* Ba2SrAl2SnO9 in P-3m1, (0001) biaxial strain, ε = +2.25%: DFT (PBEsol) energy relative to the unstrained structure 10.54 meV atom⁻¹, mean in-plane normal stress in the tension-positive convention 6.335 GPa
* In2AlGaS4 in P1: PET-OMAD-S (machine-learned potential) volume 23 Å³/atom
* Sr2RuSe4 in I4/mmm: DFT-LDA E_form -1.1 eV per atom
* MgTaPd6 in P4/mmm: hybrid DFT (HSE06) volume 15 Å³/atom
* C10H6Cl2N2O4 in P-1, (001) biaxial strain, ε = +2%: rVV10 volume 12 Å³/atom [experimental value: unstrained C10H6Cl2N2O4 (P-1): volume 12.06 Å³/atom (200 K, diffraction)]
* NaAg3HfS4 in P-43m: DFT (PBEsol) Poisson's ratio (Voigt–Reuss–Hill average) 0.341, speed of sound (longitudinal, polycrystalline) 3.415 km/s, isotropic aggregate VS 1.678 km/s, elastic Debye temperature θD 193.9 K, mh* (harmonic average over directions) 0.710 m₀
* Ni4In5 in I4/mmm: DFT-LDA mean density of states in a window of roughly ±0.2 eV centred on EF 0.587 states/eV per atom
* HgZn2S2Te in P3m1: Stillinger-Weber (force field) wavenumber of the lowest-lying optical phonon at the Brillouin zone centre (negative if imaginary) 27.63 cm^-1
* InAg2Sb in P4/mmm: rSCAN calculated band gap 0.0 eV
* LaSeO in Cmce, using the LaSO cell parameters: DFT (PBEsol) median optical excitation energy 4.496 eV
* WB4 in Immm: hybrid DFT (HSE06) volume 8 Å³/atom [experimental value: WB4 (P63/mmc): volume 7.42 Å³/atom (diffraction)]
* NiNb2O6 in P42/mnm: DFT (PBEsol) volume 11 Å³/atom [experimental value: NiNb2O6 (Pbcn): volume 11.09 Å³/atom (diffraction)]
* Kr in P63/mmc, P = 2 GPa: rev-vdW-DF2 mh* (harmonic average over directions) 1.416 m₀
* Pt4AgPdPb2 in I4/mmm: PBEsol+DMFT largest local d moment surviving at long times in the paramagnet 0.040 μB, max. instantaneous d moment 0.711 μB, quasiparticle mass enhancement 1/Z 1.014
* ordered Cd0.25Hg0.25Zn0.5Te in Amm2, Cm atomic arrangement with 46% mixed pairs: DFT (PBEsol) volume 31 Å³/atom
* IrAl2 in Fm-3m, +2% uniaxial strain along [111], other dimensions held: DFT-LDA mean density of states in a window of roughly ±0.2 eV centred on EF 0.413 states/eV per atom, mean Fermi speed 8.523 10⁵ m/s, energy relative to the unstrained structure 4.492 meV atom⁻¹, uniaxial stress (tension positive) 4.340 GPa
* Sr2Ca2AsBiO in I4mm, using the Sr2Ca2SbBiO cell parameters: DFT (r2SCAN) calculated min. direct gap 1.415 eV
* NbOF2 in P4/mmm: DFT (PBEsol) E_form -2.8 eV per atom
* Nb2CrB6 in P6/mmm: MACE-MPA-0 (machine-learned potential) (remark: without LO-TO splitting) highest Γ-point phonon frequency 947 cm^-1
* Hf3Zr3PdSb2 in P-62m, (0001) biaxial strain, ε = +1.5%: hybrid DFT (HSE06) calculated band gap 0.0 eV
* LuZnF5 in C2/c: DFT (r2SCAN) ⟨d⟩ from the Zn site to its 6 NNs 2.024 angstrom
* Mo2TiZr2N5 in R3m: DFT (r2SCAN) mass density 7.601 g/cm3, average nearest-neighbour interatomic distance 2.191 angstrom, lattice parameter a 3.141 angstrom, c-axis length 37.76 angstrom, ⟨d⟩ from the Mo site to its 6 NNs 2.207 angstrom
* ordered In0.25Ga0.75P0.75Sb0.25 in P3m1: DFT-LDA E_form -0.2 eV per atom
* CaIrSn2 in Cmcm: DFT (r2SCAN) distance from iridium to the furthest atom in its first coordination sphere 3.229 angstrom
* C6Cl2N2S4 in P21/c: rVV10 volume 16 Å³/atom [experimental value: volume 16.90 Å³/atom (293 K, diffraction)]
* ordered GaAs0.4Sb0.6 in I-4m2: PET-MAD-S 1.6 (machine-learned potential) volume 26 Å³/atom
* Hf2Cu2GaSiAs2 in P-4m2: hybrid DFT (HSE06) volume 16 Å³/atom
* LuOBr in Pmmn, using the ScOBr cell parameters: DSH calculated band gap 6.8 eV
* CaTi2O4 in Cmcm, (001) biaxial strain, ε = +1%: DFT (r2SCAN) lattice parameter a 3.111 angstrom, b 9.824 angstrom, c-axis length 9.974 angstrom, mass density 4.353 g/cm3, average nearest-neighbour interatomic distance 2.049 angstrom, minimum first-shell coordination distance d_min of Ti 1.963 angstrom [experimental value: CaTi2O4 (Cmcm): a = 3.136, b = 9.727, c = 9.976 Å (diffraction, on the paper's own axes)]
* C10H2Cl2O2S2 in P21/c, P = 6 GPa: rVV10 wavenumber of the lowest-lying optical phonon at the Brillouin zone centre (negative if imaginary) 12.16 cm^-1
* V11Co in Immm, [001] axis strained uniaxially by -2.4%: HISS calculated band gap 0.0 eV
* Rb2MnBr4 in Fmmm, [001] axis strained uniaxially by -1%: DFT (PBEsol) volume 33 Å³/atom